Simulation summary

Formula & Space group & Case & lab value & Theory & Result \\
\hline
Te$_{8}$TiW & P422, No. 89 & - & - & PBEsol & lattice constant a 6.427 Å; lattice constant c 6.765 Å; density 7.443 g/cm³; mean distance to the nearest neighbour 2.816 Å; shortest distance from W to its first shell of neighbours 2.812 Å; longest distance from W to its first shell of neighbours 2.812 Å \\
ordered Cd$_{0.5}$Zn$_{0.5}$Se$_{0.5}$Te$_{0.5}$ & P3m1, No. 156 & [1$\bar{1}$00] axis strained by -4.5%, remaining dimensions unchanged & - & PET-MAD-S 1.6 (machine-learned potential) & energy relative to the unstrained cell 14.08 meV/atom; uniaxial stress, positive in tension -3.532 GPa \\
SSeW & P3m1, No. 156 & +0.75% [11$\bar{2}$0] uniaxial strain & SSeW (alloy, P63/mmc): optical gap 1.77 eV (1 layer, micro-photoluminescence peak) & PBE & calculated smallest direct gap 1.035 eV \\
InGa5Al2P8 & Cm & - & - & PET-MAD-S 1.6 (machine-learned potential) & formation energy -0.54 eV/atom \\